First-principles data

Q: What does PBEsol give for ordered Ba$_{0.5}$Sr$_{0.5}$ZrO$_{3}$ (space group #123)?
A: The formation energy is -3.50 eV/atom.

Q: What does PBEsol give for MnFe2 (space group Fmmm) (-4.5% biaxial strain in the (001) plane)?
A: The net magnetic moment is 1.53 μB/atom.

In experiments on BaTiO3 (Pm-3m), the volume is 12.86 Å³/atom (diffraction).
Task: estimate the LDA+U result for cubic barium metatitanate.
Answer: volume 12.5 Å³/atom

Q: What does LDA give for BiSbSe$_{2}$Te (space group #160) (+2.4% biaxial strain parallel to (0001), zero out-of-plane strain)?
A: The lowest optical phonon at the zone centre (negative if imaginary) is 47.79 cm⁻¹.

Task: estimate the PBE result for MoN$_{6}$Nb$_{5}$ (space group #187).
Answer: density of states within about 0.4 eV of the Fermi level 0.199 states/eV per atom

Task: estimate the PW91 result for BeHgS$_{2}$ (space group #187) (remark: doubtful: the gap is so narrow that the bands may be crossed or inverted).
Answer: theoretical smallest direct gap 0.034 eV

Q: What does PBEsol give for YCoO$_{3}$ (yttrium orthocobaltite) (space group #167)?
A: The theoretical smallest direct gap is 0.300 eV.

Q: What does PBEsol give for Co$_{2}$MoP$_{4}$V (space group #187) (+3% strain applied along the [0001] axis)?
A: The volume is 12.7 Å³/atom.

Task: estimate the PBEsol result for FeNi$_{6}$Pt (space group #123).
Answer: lattice constant a 3.551 Å, lattice constant c 7.062 Å, density 11.25 g/cm³, mean distance to the nearest neighbour 2.465 Å, shortest distance from Ni to its first shell of neighbours 2.450 Å and longest distance from Ni to its first shell of neighbours 2.559 Å

Task: estimate the PBE result for O$_{6}$Pb$_{2}$TaY (space group #38) (+4.5% strain applied along the [010] axis).
Answer: lattice constant a 8.018 Å, lattice constant b 6.479 Å, lattice constant c 6.403 Å, density 7.790 g/cm³, mean distance to the nearest neighbour 2.072 Å and shortest distance from Y to its first shell of neighbours 2.218 Å

Task: estimate the PET-OMat-S (machine-learned potential) result for Ag$_{3}$Cu$_{2}$In (space group #187).
Answer: volume 17.0 Å³/atom

Q: What does PBEsol give for spinel cadmium aluminum oxide?
A: The mean electron effective mass is 0.30 m_e.

Task: estimate the PBE result for RhCo2 (space group P-3m1).
Answer: net magnetic moment 1.36 μB/atom

Q: What does PBEsol give for ordered TiTe$_{0.25}$S$_{0.75}$ (space group #187)?
A: The density of states within about 0.2 eV of the Fermi level is 0.621 states/eV per atom.

Q: What does PBEsol give for CGe$_{2}$Pb (space group #160)?
A: The formation energy is 0.68 eV/atom.

Task: estimate the PBEsol result for Al$_{4}$MgO$_{8}$Pb (space group #216) (at the lattice parameters of MgCdAl$_{4}$O$_{8}$).
Answer: mean distance to the nearest neighbour 1.932 Å and mean distance from the Pb site to its 4 nearest neighbours 2.136 Å